{"formula": "2H-SiGe", "xc": "DFT-HSE06", "calculated minimum direct energy gap [eV]": 0.985}
{"formula": "SnPbSi₂O₈", "sg": "Imm2", "case": "same cell size and shape as SnGeSi₂O₈", "xc": "DFT-PBEsol", "average nearest-neighbor distance ⟨d_NN⟩ [Å]": 1.763, "mean distance d_avg of the 6 nearest atoms from the Pb site [Å]": 2.034}
{"formula": "B20 CoSi", "sg": "P213", "xc": "DFT-r2SCAN", "bulk elastic modulus [GPa]": 247, "experiment": "bulk modulus = 207 GPa"}
{"formula": "MnVO3", "sg": "R3c", "xc": "rev-vdW-DF2", "magnetic moment per atom [μB per atom]": 0.94}
{"formula": "MgZnO₂", "sg": "R3m", "case": "+1.2% equibiaxial strain in (0001)", "xc": "r2SCAN+D3(BJ)-ATM", "effective mass of electrons [mₑ]": 0.28}
{"formula": "PbSnHfTiO6", "sg": "F-43m", "xc": "DFT-PBEsol", "enthalpy of formation [eV/atom]": -2.47}
{"formula": "CsCl-type RhAl", "case": "under 5 GPa", "xc": "DFT-PBEsol", "V/N [Å³/atom]": 13.0}
{"formula": "LaIr₃Pb₂", "sg": "P6/mmm", "xc": "PET-MAD-S 1.6 (machine-learned potential)", "Voigt–Reuss–Hill shear modulus [GPa]": 64.37, "VRH Young's modulus [GPa]": 168.1, "stiffness matrix element C11 [GPa]": 222.0, "stiffness matrix element C12 [GPa]": 72.63, "stiffness matrix element C13 [GPa]": 106.3, "stiffness matrix element C33 [GPa]": 314.4}